compound & space group & system & experimental value & functional & remark & net magnetic moment μ [μB/atom] \\
\hline
CoAgCu2 & P2 & - & - & PW91 & - & 0.35 \\
In2MnSnTe4 & I-42m & - & - & HSE03 & - & 0.00 \\
monoclinic VCuCl$_{2}$F & C2/m & pressurized to 6 GPa & - & DFT-HSE06 & - & 0.00 \\
L12 Ni3Fe & Pm-3m & - & saturation moment per atom = 1.22 μB (single crystal, 300 K, atomically ordered, volume magnetization) & DFT-r2SCAN & - & 1.30 \\
hexagonal cesium manganese iodide (CsMnI$_{3}$) & P6$_{3}$/mmc & ε$_{biax}$ = +3% in the (0001) plane, all other strains zero & - & DFT-PBEsol & - & 0.00 \\
rhombohedral CdMnSeTe & R3m & magnetic moments reversed on every other (0001) plane & - & DFT-PBE & - & 0.00 \\
orthorhombic NbCoCu & Imma & under biaxial strain of +0.8% in the (001) plane & - & DFT (LDA) & - & 0.00 \\
orthorhombic NaCa$_{2}$Co$_{3}$O$_{6}$ & Fmmm & - & - & DFT-r2SCAN & - & 0.00 \\
hexagonal BiVS$_{4}$ & P-6m2 & +2.4% [11-20] uniaxial strain & - & DFT (LDA) & - & 0.09 \\
AgLiMnS2 & I-4m2 & - & - & DFT (LDA) & not the ground state & 0.82 \\
trigonal TiSi$_{3}$C$_{3}$Sn & P3m1 & - & - & rev-vdW-DF2 & - & 0.04 \\
orthorhombic MoFe$_{2}$B$_{4}$ & Immm & - & - & DFT-PBEsol & - & 0.20 \\
hexagonal FeNi$_{9}$ & P-6m2 & - & Fe0.1Ni0.9 (alloy, Fm-3m): saturation moment per atom = 0.868 μB (5 K, SQUID magnetometry) & revPBE & - & 0.87 \\
tetragonal BaEu$_{2}$Cu$_{4}$Si$_{16}$ & I4/mmm & - & - & PBE+U & - & 0.61 \\
La2FeAlO6 & P4/mmm & - & - & DFT-PBEsol & doubtful & 0.23 \\
TiAlP2 & P-4m2 & - & - & DFT-PBE & - & 0.22 \\
cubic NiRu & Pm-3m & with the lattice vectors of NiAl & - & DFT-PBEsol & - & 0.00 \\
rutile-type iron(II) fluoride & - & with the lattice vectors of ZnF$_{2}$ & FeF2 (amorphous): saturation moment per atom = 1.3 μB (film, approximate; saturated at high field, below 21 K, magnetization) & DFT-PBE & - & 1.33 \\
tetragonal lithium hexafluoromanganate(IV) (Li$_{2}$MnF$_{6}$) & P4$_{2}$/mnm & under biaxial strain of -0.8% in the (001) plane & - & DFT-PBEsol & - & 0.33 \\
Co3Sn2S2 & R-3m & spins ferromagnetic & Co3Sn2S2 (shandite, R-3m): saturation moment per atom = 0.124 μB (single crystal) & PBE+U & - & 0.61 \\
CrCoAs & P4/nmm & - & - & DFT-PBE & - & 0.74 \\
monoclinic VSnS$_{4}$ & C2/m & +1.6% [001] uniaxial strain & - & DFT (LDA) & - & 0.00 \\
trigonal Hf$_{3}$NbFe$_{8}$ & P3m1 & +1.6% strain along the [0001] axis, no transverse cell relaxation & - & LAK & - & 1.31 \\
tetragonal chromium nitride (CrN) & I4/mmm & ε$_{biax}$ = -4.5% in the (001) plane, all other strains zero & - & DFT-r2SCAN & - & 0.00 \\